compound  symmetry  system  lab value  method  remark  result
K2CoF2Br2  C2/m, no. 12  +1% biaxial strain in the (001) plane  -  CHGNet 0.3.0 (machine-learned potential)  -  cell volume per atom 23.7 Å³ per atom
LiBrF4  I-4, no. 82  -  -  PBEsol  -  Debye temperature (elastic) 161.9 K
LaTiSiGe2  I-4m2  -  -  LDA  -  formation enthalpy -0.58 eV atom⁻¹
Rb4HI3  Cmmm, no. 65  -  -  r²SCAN  -  cell volume per atom 46.2 Å³ per atom
Ga2B3P5  Imm2, no. 44  -  -  r²SCAN  -  CBM effective mass 0.31 m₀
ordered Si0.5Ge0.5  P21, no. 4  -2% uniaxial strain along [100]  -  r²SCAN  -  strain energy 4.724 meV/atom; uniaxial stress σ (positive in tension) -3.884 GPa
Fr2AgInCl6  Fm-3m, no. 225  -  -  r²SCAN  -  mean electronic dielectric constant ε∞ 3.444; direction-averaged n(0) 1.856; Δn (ne − no) 0.000
K2HfH6  P-62m, no. 189  +1.5% biaxial strain in the (0001) plane, other dimensions held  -  PET-MAD-S 1.6 (machine-learned potential)  -  strain energy 1.626 meV/atom; half-trace of the in-plane stress tensor (compression negative) 1.363 GPa
YNbO4  I41/amd, no. 141  -  -  r2SCAN+D3(BJ)-ATM  -  directionally averaged hole effective mass (harmonic mean) 1.534 m₀
VNi5  Cmmm, no. 65  -  -  HSE06  doubtful: the cells may be in different spin or electronic states, so their differences needn't come from the stated change  cell volume per atom 10.7 Å³ per atom
Y3C  R-3c  on the lattice of Y3O  -  HSE06  -  average DOS within approximately ±0.2 eV of the Fermi level 1.084 states/eV per atom
Mo2SSeTe2  Pm, no. 6  on the lattice of Ti2SSeTe2  -  rSCAN  -  average DOS within approximately ±0.2 eV of the Fermi level 0.431 states/eV per atom
In2BiSe  R-3m, no. 166  -  -  HSE06  -  lowest zone-center optical phonon frequency (negative if imaginary) 67.06 cm⁻¹
HgMg5S3Se3  P3m1, no. 156  -  -  PBEsol  without LO-TO splitting  maximum zone-center phonon frequency (no LO-TO splitting) 378 cm⁻¹
LaNi2P2  I4/mmm  at 6 GPa  LaNi2P2 (I4/mmm) at ambient pressure: band gap = 0 eV (a metal, no gap)  WC  -  calculated band-gap energy 0.00 eV
S  Cmme, no. 67  -  S (Fddd): volume = 25.78 Å³/atom (diffraction)  r2SCAN+D3(BJ)  -  cell volume per atom 24.2 Å³ per atom
Ba2ZrGeO6  P4/mmm, no. 123  on the lattice of Ba2ZrSnO6  -  LDA  -  calculated min. direct gap 1.433 eV
RbKNb2O6  I4mm, no. 107  -  -  TM  -  cell volume per atom 13.3 Å³ per atom
CoV  Pm-3m  -  -  HSEsol  without LO-TO splitting  maximum zone-center phonon frequency (no LO-TO splitting) 263 cm⁻¹
KRb3Ag2Sb2  Pm, no. 6  -  -  HSE06  doubtful: it includes the strain energy of another functional's geometry  Rb2AgSb–K2AgSb mixing energy (Cmcm endmembers as reference) 2.518 meV/atom
MgCu2SiS2Se2  Fmm2, no. 42  -  -  TASK  -  CBM effective mass 0.35 m₀
CdAs2PbO6  R3, no. 146  -  -  HSE06  -  cell volume per atom 17.0 Å³ per atom
ZnGaAlSeS2Te  P1, no. 1  -  -  HISS  doubtful  directionally averaged hole effective mass (harmonic mean) 0.773 m₀
Mg2Sc2MoWO8  C2/m, no. 12  at 15 GPa  -  r²SCAN  not the ground state  magnetic moment 0.00 μB/atom